Simulation summary

compound	symmetry	system	method	remark	result	expt.
tin tetrafluoride	No. 15	-	rVV10	doubtful	hole mass (harmonic mean over directions) 3.004 m_e	-
MgTi4N5	No. 71	-	PBEsol	-	elastic Debye temperature 979.4 K	-
InAl3Sb2As2	No. 160	-	mBEEF	-	computed smallest direct gap 0.184 eV	-
nickel monoaluminide	No. 198	-	SevenNet-0 (machine-learned potential)	-	volume 12.3 Å³ per atom	NiAl (Pm-3m): volume 11.96 Å³/atom (diffraction)
ScSbSe3	No. 11	biaxial ε∥ = -0.8%, (001) plane	rVV10	-	electron effective mass 0.64 electron masses	-
FeCo4Sn5	P4/mmm	-	PBEsol	-	density of states within about 0.2 eV of the Fermi level 0.791 states/eV per atom; spin polarisation near the Fermi level -41.66 %; largest spin moment on one atom 1.155 μB	-
TiCr2Ag9	No. 123	-	r2SCAN	-	transverse speed of sound in a polycrystal 1.636 km/s; elastic Debye temperature 212.8 K	-
Co3RuPtNi3	No. 69	-	MACE-MPA-0 (machine-learned potential)	-	shear modulus (Hill average) 109.2 GPa; Young's modulus (Hill average) 279.9 GPa; Poisson's ratio (Hill average) 0.281; longitudinal speed of sound in a polycrystal 5.670 km/s; transverse speed of sound in a polycrystal 3.127 km/s; elastic Debye temperature 452.4 K	-
Ba4RhAg3	No. 166	-	PBEsol	-	volume 29.7 Å³ per atom	-
Y4Rh2Co2BC	No. 139	-	HSE06	-	magnetic moment 0.26 μB per atom	-
MgGa6Al	No. 123	pressure: 2.5 GPa	r2SCAN	-	computed band gap 0.00 eV	-
Ta4V5	P-3m1	-	PBEsol	-	lowest optical phonon at the zone centre (negative if imaginary) 65.48 cm⁻¹	-
Cd2HgZnS4	No. 6	biaxial ε∥ = +3%, (001) plane	r2SCAN	-	electron effective mass 0.13 electron masses	-
MgVS2	No. 12	-	PBEsol+SOC	-	largest spin moment on one atom 2.300 μB; largest orbital moment on one atom, in size 0.033 μB	-
calcium metaniobate	No. 12	-	r2SCAN	-	elastic Debye temperature 482.1 K	-
Ru2NiPtSi2	No. 123	-	optB86b-vdW	-	formation energy -0.29 eV per atom	-